{"formula": "CoAuSi4", "sg": "C2/m", "case": "neutral Au vacancy, under -0.8% of biaxial strain in the (10-10) plane (on the ordered crystal's own axes), 24-atom cell", "xc": "PBE", "electronic DOS in a window of about ±0.4 eV centered on the Fermi energy [states/eV per atom]": 0.294}
{"formula": "orthorhombic InLiSe₂", "sg": "Pna2₁, orthorhombic", "experimental value": "band gap = 2.83 eV (300 K, UV-vis-NIR transmission)", "xc": "PBEsol", "calculated bandgap energy [eV]": 1.65}
{"formula": "(110) zinc blende GaN surface", "sg": "F4̄3m, cubic", "case": "film 4.9 angstroms in thickness", "xc": "PBEsol", "γ_surf [J/m2]": 2.02}
{"formula": "rock-salt BaTe", "sg": "Fm-3m", "case": "neutral H interstitial, 32-atom cell", "xc": "LDA", "calculated widest DOS gap near the Fermi level EF [eV]": 0.846, "calculated HOMO-LUMO gap [eV]": 0.212}
{"formula": "cubic Cs₃FTe", "sg": "Pm3̄m, cubic", "xc": "r²SCAN+D4", "mean atomic volume [Å³/atom]": 39.5}
{"formula": "tetragonal CoSiV", "sg": "I4̄m2, tetragonal", "case": "neutral missing Co atom, -1% biaxial strain in the (001) plane of the ordered structure, 24-atom supercell, referenced to the pure elements", "xc": "PBEsol", "defect formation enthalpy ΔHf [eV]": 3.11}
{"formula": "rhombohedral Cr₃Si₂V₃", "sg": "R32, rhombohedral", "xc": "SevenNet-0 (machine-learned potential)", "formation enthalpy [eV per atom]": -0.51}
{"formula": "ZrNi5", "sg": "F-43m", "case": "neutral Zr-on-Ni antisite (16-fold site), 24-atom cell, Zr-rich", "xc": "PBE", "defect formation enthalpy ΔHf [eV]": -1.58}
{"formula": "(100) orthorhombic NbTi surface", "sg": "Cmmm, orthorhombic", "case": "film 6.4 angstroms in thickness", "xc": "PBEsol", "mean NN distance [angstrom]": 2.732, "separation of the film's two opposite outermost atomic planes [angstrom]": 4.635, "separation of the closest pair of atoms [angstrom]": 2.724}
{"formula": "K2TaNbO6", "sg": "Fm-3m", "case": "Hg substituting for K, 1 in 6", "xc": "PBE", "remark": "doubtful", "total spin magnetic moment of the cell [Bohr magnetons]": 0.379, "largest atomic spin magnetic moment [Bohr magnetons]": 0.175}
{"formula": "orthorhombic MgO₄SnZn", "sg": "Imma, orthorhombic", "xc": "r²SCAN+D3(BJ)-ATM", "electron band mass [m_e]": 0.26}
{"formula": "(010) orthorhombic CoCuGeSi surface", "sg": "Pmn2₁, orthorhombic", "case": "film 11.3 angstroms in thickness", "xc": "LDA", "electron work function [eV]": 4.99}